Computed values

Formula  Symmetry  Case  expt.  Functional  Remark  Result
In3BAsSb3  No. 160  -  -  DFT (LDA)  -  density of states within about 0.2 eV of the Fermi level 0.098 states/eV per atom
Cd2Ge2AsP3  No. 5  -2% [100] uniaxial strain  -  r2SCAN+rVV10  -  calculated smallest direct gap 1.014 eV
ScNbO4  No. 12  -  -  PET-OMAD-S (machine-learned potential)  -  shear modulus (Hill average) 49.72 GPa; Young's modulus (Hill average) 134.9 GPa; energy relative to the P2/c structure 13.63 meV/atom; Poisson's ratio (Hill average) 0.356; longitudinal speed of sound in a polycrystal 7.361 km/s; transverse speed of sound in a polycrystal 3.479 km/s
NbMoGe2  No. 156  -  -  DFT-PBEsol  -  volume 16.0 Å³/atom
RuPtO4  No. 65  ε_biax = +2.4% in the (001) plane  -  AM05  -  density of states within about 0.2 eV of the Fermi level 0.637 states/eV per atom; energy relative to the unstrained cell 13.15 meV/atom; mean in-plane stress, positive in tension 8.502 GPa
MgSb2  No. 71  -  -  DFT (LDA)  doubtful: it includes the strain energy of another functional's geometry  formation energy -0.14 eV/atom
Ru2NiPdP2  No. 115  -  -  SevenNet-0 (machine-learned potential)  -  highest zone-centre vibration of the computed cell 377.6 cm⁻¹; energy of mixing from RuPdP and RuNiP in the F-43m structure 6.216 meV/atom
TiPt2Se3Te3  P3m1  -  -  rev-vdW-DF2  -  formation energy -0.51 eV/atom
Ba2ZnWO6  No. 139  at the lattice parameters of Sr2ZnWO6  -  HLE16  -  calculated smallest direct gap 3.147 eV
CaCu4In  F-43m  +1.5% uniaxial strain along [001], other dimensions held  -  v2-sregTM  -  density of states within about 0.2 eV of the Fermi level 0.472 states/eV per atom
Pt2Al3  No. 139  -  -  DFT (LDA)  -  density of states within about 0.2 eV of the Fermi level 0.249 states/eV per atom
ScZr2MgN  No. 123  -  -  DFT (r2SCAN)  -  volume 18.3 Å³/atom
InAuNiSn  P3m1  +1.5% biaxial strain in the (11-20) plane, other dimensions held  -  optB88-vdW  -  calculated band gap 0.00 eV
NiAgIn4  No. 123  -  -  DFT (LDA)  -  volume 20.5 Å³/atom
M-YTaO4  No. 15  pressurized to 4.5 GPa  YTaO4 (C2/c) at ambient pressure: highest zone-centre phonon 825 cm⁻¹ (powder, Raman at room temperature)  DFT-PBEsol  without LO-TO splitting  highest zone-center phonon 817 cm-1
ZrO2  Pca21  -0.5% biaxial strain in the (010) plane  unstrained ZrO2 (Pca21): volume 11.28 Å³/atom (diffraction)  DFT (r2SCAN)  -  volume 11.3 Å³/atom
TiTa2NbC2  No. 6  -  -  hybrid DFT (HSE06)  -  formation energy -0.75 eV/atom
Ta3Mo  No. 10  -  -  PBEsol+DMFT  -  largest lasting moment of a d shell in the paramagnet 0.076 μB; largest instantaneous moment of a d shell 1.737 μB; mass enhancement of the quasiparticles 1.018
CdZn2In2O6  R3m  -  -  SevenNet-0 (machine-learned potential)  -  elastic constant C44 30.99 GPa; Poisson's ratio (Hill average) 0.374; longitudinal speed of sound in a polycrystal 5.321 km/s; transverse speed of sound in a polycrystal 2.386 km/s; elastic Debye temperature 332.3 K
AgCa2GaSe4  No. 121  -  -  DFT-PBEsol  -  volume 29.1 Å³/atom
MoV2N  P4/nmm  -  -  rSCAN  doubtful: it includes the strain energy of another functional's geometry  formation energy -0.45 eV/atom
Pb2Sb2O4BrCl  No. 38  +1.6% [001] uniaxial strain  -  DFT (r2SCAN)  -  energy relative to the unstrained cell 0.618 meV/atom; uniaxial stress, positive in tension 0.627 GPa
Ga2TeSe2  No. 8  -  -  PET-OMAD-S+D3(BJ) (machine-learned potential)  doubtful: the cell and its end members may not have kept one structure  energy of mixing from Ga2Se3 and Ga2Te3 in the C2/m structure 16.66 meV/atom
rhombohedral LaGaO3  -  -  LaGaO3 (orthorhombic perovskite, Pnma): band gap 4.4 eV  hybrid DFT (HSE06)  -  calculated band gap 5.50 eV